formula & symmetry & case & functional & remark & result & lab value \\
\hline
AlBN2 & P-6m2 & - & rev-vdW-DF2 & - & computed minimum direct energy gap 2.300 eV & - \\
L10 FePt & P4/mmm & at 20 GPa & r2SCAN meta-GGA & - & magnetic moment 1.7 μB/atom & FePt (P4/mmm) at ambient pressure: net moment 1.7 μB/atom \\
MnRuNiGe & F-43m & - & DFT (PBEsol) & - & V/N 13 Å³/atom & - \\
ordered Si0.625Ge0.375 & P-43m & (110)-plane biaxial strain: -3%, cell clamped out of plane & Tersoff (force field) & - & strain energy 28.00 meV per atom; mean biaxial stress (tension positive) -7.567 GPa & - \\
RbCdBr3 & Pm-3m & - & SevenNet-0 (machine-learned potential) & - & VRH shear modulus G 10.10 GPa; aggregate Young's modulus Y (VRH) 26.83 GPa; second-order elastic constant C11 45.34 GPa; second-order elastic constant C12 16.45 GPa; second-order elastic constant C44 7.92 GPa; Poisson's ratio (Hill) 0.329 & - \\
LaLuSi2O7 & C2 & - & DFT (PBE) & doubtful: it includes the strain energy of another functional's geometry & formation energy per atom -3.2 eV/atom & - \\
Mn3Fe8Co & R32 & -0.75% uniaxial strain along [1-100] & PET-OMat-S (machine-learned potential) & - & V/N 10 Å³/atom & - \\
CrPS4 & - & sheet, +1% biaxial strain in its plane & HSE06 hybrid DFT & - & magnetic moment 0.5 μB/atom & - \\
YInAl2O6 & P-3m1 & in the ScInAl2O6 lattice & DFT (PBEsol) & - & computed minimum direct energy gap 3.383 eV & - \\
Fe2Co6NiSi3 & I4/mmm & +2% uniaxial strain along [100] & WC & - & magnetic moment 1.0 μB/atom & - \\
Zr2Co2In & P4/mbm & - & MACE-MPA-0 (machine-learned potential) & - & formation energy per atom -0.4 eV/atom & - \\
Co3PdB2 & Fmm2 & uniaxially strained by -3% along [001] & DFT (PBEsol) & - & unit cell dimension a 4.379 Å; unit cell dimension b 7.259 Å; length of lattice vector c 6.895 Å; D_calc 9.239 g/cm³; mean nearest-neighbour distance 2.132 Å; minimum distance from Co to its nearest neighbors 2.104 Å & - \\
Hf5Nb3C8 & P4mm & - & PW91 & doubtful: it includes the strain energy of another functional's geometry & energy relative to the P4/mmm ordering with 17% unlike pairs -3.378 meV per atom & - \\
TaWN2 & P-6m2 & - & PET-OMAD-S (machine-learned potential) & - & V/N 10 Å³/atom & - \\
WSSe & P3m1 & +1.5% uniaxial strain along [11-20] & PBE+D3(BJ) & - & computed minimum direct energy gap 0.914 eV & WSSe (alloy, P63/mmc): optical gap 1.77 eV (1 layer, micro-photoluminescence peak) \\
Ba2ZrTiO6 & Fm-3m & - & DFT (PBEsol) & - & unit cell dimension a 8.166 Å; D_calc 6.217 g/cm³; mean nearest-neighbour distance 2.176 Å & - \\
ordered Ba0.5Sr0.5Hf0.5Ti0.5O3 & P42/mmc & - & DFT (PBEsol) & - & formation energy per atom -3.3 eV/atom & - \\
SnCdO2 & Cm & - & DFT-LDA & - & V/N 15 Å³/atom & - \\
LiZnPS4 & I-4 & at 2 GPa & PET-OMat-S (machine-learned potential) & without LO-TO splitting & highest-frequency Γ mode without LO–TO splitting 540 1/cm & - \\
WTi3O8 & C222 & (010)-plane biaxial strain: +3%, cell clamped out of plane & DFT (PBEsol) & - & mean nearest-neighbour distance 1.965 Å; minimum distance from O to its nearest neighbors 1.938 Å; longest O bond length in the first coordination shell 2.090 Å & - \\
ordered ScIn0.5Ga0.5O3 & Cm & - & DFT (PBEsol) & - & unit cell dimension a 13.00 Å; unit cell dimension b 3.233 Å; length of lattice vector c 6.149 Å; D_calc 4.889 g/cm³; mean nearest-neighbour distance 1.962 Å; lattice parameter β (conventional cell) 103.2 deg & - \\
Sc2ZnSiO6 & P21/c & sheared by +2.25% between the [100] and [010] axes & DFT (PBEsol) & doubtful & hole conductivity effective mass (directional harmonic mean) 3.034 m₀ & - \\
zinc-blende Si0.5Ge0.5 & F-43m & (001) in-plane biaxial strain of -0.75% & GFN1-xTB (tight binding) & doubtful: the gap is so narrow that the bands may be inverted & electron effective mass m* 0.30 m₀ & - \\
T2-MgAl2C2 & P-3m1 & (11-20)-plane biaxial strain: -2.4%, cell clamped out of plane & DFT-LDA & - & electron effective mass m* 0.36 m₀ & - \\
MgSnS2 & P4/mmm & - & DFT (PBE) & - & bulk modulus K 60 GPa & - \\
ordered Al0.5In0.25Ga0.25Te0.25Se0.75 & - & ultrathin sheet, biaxial in-plane strain ε = -2% & DFT-LDA & doubtful & electron affinity (EA) 4.1 eV & - \\
TiMoN2O2 & C2/m & (010)-plane biaxial strain: +1%, cell clamped out of plane & GLLB-SC & - & electron effective mass m* 1.22 m₀ & - \\
PbGeBr2I2 & R-3m & - & optB88-vdW & - & hole conductivity effective mass (directional harmonic mean) 1.303 m₀ & - \\
ordered NbW0.5Mo0.5S4 & Pmm2 & uniaxially strained by +2% along [100] & PBE+D3(BJ) & - & longest S bond length in the first coordination shell 2.461 Å; ⟨ε_⊥⟩ -0.352 % & - \\
ordered Ge0.25Si0.75 & Pm & (001) in-plane biaxial strain of -3% & MACE-MPA-0 (machine-learned potential) & - & strain energy 23.07 meV per atom; mean biaxial stress (tension positive) -6.064 GPa & - \\
ordered In0.5Al0.25Ga0.25As0.75Sb0.25 & Amm2 & 50% unlike-species pairs, Amm2 ordering & vdW-DF-cx & - & computed VBM–CBM gap 0.0 eV & - \\
Au2O3Br & R-3m & - & DFT (PBEsol) & doubtful & density of states N(E) averaged over approximately E_F ± 0.4 eV 0.812 states/eV per atom & - \\